Within HSE06 hybrid DFT, Ba7SrPb6Ti2O24 (Cm) is found to have a calculated band gap Eg of 1.54 eV. the Sc-Ti-Fe compound ScTiFe₄ (F-43m) was studied in r2SCAN meta-GGA, where its calculated band gap Eg equals 0.00 eV. YScN₂ (yttrium scandium nitride) (R-3m) was studied in HSE06 hybrid DFT, where its calculated band gap Eg equals 0.94 eV. CaSnN₂ (calcium tin nitride) (R-3m) (start: r²SCAN) was studied in GW (G0W0 from r2SCAN), where its calculated band gap Eg equals 2.95 eV. Measurements on it find a band gap of 2.3 eV (UV-vis diffuse reflectance). Within HSE06 hybrid DFT, MgIn2Ge3O10 (Amm2) is found to have a calculated band gap Eg of 2.40 eV. AgCu2TaTe2Se2 (Cmm2) was studied in r2SCAN meta-GGA, where its calculated band gap Eg equals 1.33 eV. Within HSE06 hybrid DFT, B₇AsP₆ (R3) is found to have a calculated band gap Eg of 1.95 eV. Nb11WSi11B (Amm2) was studied in r2SCAN meta-GGA, where its calculated band gap Eg equals 0.00 eV.